Experiment gives CuZn2GaS4 (I-42m) a volume of 19.03 Å³/atom (299 K, diffraction). stannite-type CuZn2GaS4 was studied in r2SCAN+rVV10, where its V/N equals 18.9 A^3/atom. orthorhombic Ca2PtN2 (Immm, No. 71) was studied in r²SCAN, where its V/N equals 15.0 A^3/atom. AcIn3Al8Sb12 (P1) was studied in HSEsol, where its V/N equals 30.7 A^3/atom. monoclinic Ca2ZnGa3 (Cm, No. 8) was studied in r²SCAN, where its V/N equals 20.7 A^3/atom. Within r²SCAN, orthorhombic Ti2MoC3 (Pnma, No. 62) is found to have a V/N of 10.2 A^3/atom. orthorhombic Si2(CN2)N2 (Aea2, No. 41) was studied in r²SCAN, where its V/N equals 13.2 A^3/atom. Within r2SCAN+rVV10, monoclinic LiSn4Te5 (C2/m, No. 12) is found to have a V/N of 29.9 A^3/atom. ZrTe2S (P21/m) was studied in rev-vdW-DF2, where its V/N equals 27.2 A^3/atom. Rb16Li8InAl7H48 (C2/m) was studied in r2SCANh, where its V/N equals 14.8 A^3/atom. Within r²SCAN, BaCaZr2O6 (I4mm) is found to have a V/N of 14.6 A^3/atom. Within r2SCAN+rVV10, KNa2CuO2 (I4mm) is found to have a V/N of 16.5 A^3/atom. Within r2SCAN+D4, trigonal ZrWMoO8 (P3m1, No. 156) is found to have a V/N of 16.1 A^3/atom.